MnIrCoGe (F-43m) by PBEsol+DMFT -> maximum long-time d-shell magnetic moment in the paramagnetic phase 3.596 μB, maximum instantaneous local moment of a d shell 3.747 μB
A-type La<sub>2</sub>O<sub>3</sub>, uniaxial strain ∥ [1-100]: -0.75% by PET-MAD-S 1.6+D3(BJ) (machine-learned potential) -> volume 16.1 Å³ per atom; vs observed: unstrained La2O3 (Ia-3): volume = 18.62 Å³/atom (diffraction)
LaBiO<sub>3</sub> (R-3), external pressure of 2 GPa by r²SCAN -> static dielectric constant ε<sub>0</sub> 27.1
ordered Hf<sub>0.5</sub>Zr<sub>0.5</sub>IrAs (P-4m2) by HSE -> volume 18.8 Å³ per atom
Rb<sub>3</sub>GaP<sub>2</sub>O<sub>8</sub> (C2/m) by GGA-PBEsol -> E<sub>form</sub> -2.22 eV/atom
half-Heusler TiPtGe, external pressure of 3 GPa by GGA-PBEsol -> volume 17.0 Å³ per atom
LuHfN (P-6m2) by r²SCAN -> volume 16.6 Å³ per atom
WAl (P4/nmm) by HSE (remark: doubtful: it includes the strain energy of another functional's geometry) -> E<sub>form</sub> -0.11 eV/atom
BaSr3Ni4Si4 (I4mm), at 1 GPa by N12 -> DOS within ~0.4 eV of E<sub>F</sub> 0.682 states/eV per atom
CdZn4S4Te (R3m) by r²SCAN -> directionally averaged hole effective mass (harmonic mean) 0.320 mₑ
GeBiTe<sub>3</sub> (R-3) by PET-OMat-S+D3(BJ) (machine-learned potential) (remark: without LO-TO splitting) -> ω<sub>max</sub>(Γ) 276 cm-1
TaPt3 (Pm-3m) by HSE12 (remark: without LO-TO splitting) -> ω<sub>max</sub>(Γ) 165 cm-1